## TiV$_4$AlC$_2$ (P$\bar{6}$m2, No. 187)
r2SCAN results
density: 5.181 g/cm³
mean distance to the nearest neighbour: 2.208 Å
lattice constant a: 2.882 Å
lattice constant c: 13.49 Å
mean distance from the V site to its 3 nearest neighbours: 2.015 Å

## RbPbH$_2$ (C2, No. 5)
r2SCAN results
density: 4.044 g/cm³
mean distance to the nearest neighbour: 2.137 Å
lattice constant a: 12.72 Å
lattice constant b: 5.528 Å
lattice constant c: 8.946 Å
β of the conventional cell: 129.7 °

## MgPd3Ag2 (P-3m1)
r2SCAN results
density: 9.734 g/cm³
mean distance to the nearest neighbour: 2.728 Å
lattice constant a: 4.481 Å
lattice constant c: 5.487 Å
mean distance from the Ag site to its 8 nearest neighbours: 2.752 Å

## Li$_3$VO$_4$ (C2/m, No. 12)
HSE06 results
density: 3.431 g/cm³
mean distance to the nearest neighbour: 1.898 Å
lattice constant a: 9.599 Å
lattice constant b: 2.856 Å
lattice constant c: 4.925 Å
β of the conventional cell: 103.3 °

## monoclinic fergusonite LuNbO$_4$
r2SCAN results
density: 7.745 g/cm³
mean distance to the nearest neighbour: 1.945 Å
lattice constant a: 7.014 Å
lattice constant b: 10.83 Å
lattice constant c: 5.054 Å
β of the conventional cell: 132.2 °
observed: a = 6.981, b = 10.827, c = 5.041 Å (single crystal, single-crystal X-ray diffraction, on the paper's own axes)

## Zr$_2$Ru$_3$PtSi$_3$ (Amm2, No. 38)
r2SCAN results
density: 9.331 g/cm³
mean distance to the nearest neighbour: 2.510 Å
lattice constant a: 3.826 Å
lattice constant b: 10.71 Å
lattice constant c: 6.642 Å
mean distance from the Pt site to its 5 nearest neighbours: 2.570 Å

## Pt5Ag (Cmmm)
r2SCAN results
density: 19.33 g/cm³
mean distance to the nearest neighbour: 2.774 Å
lattice constant a: 3.978 Å
lattice constant b: 11.95 Å
lattice constant c: 3.916 Å
mean distance from the Ag site to its 12 nearest neighbours: 2.803 Å

## Rh$_5$CuAl$_4$ (P4/mmm, No. 123)
r2SCAN results
density: 8.698 g/cm³
mean distance to the nearest neighbour: 2.542 Å
lattice constant a: 2.971 Å
lattice constant c: 14.84 Å
mean distance from the Rh site to its first shell of neighbours: 2.722 Å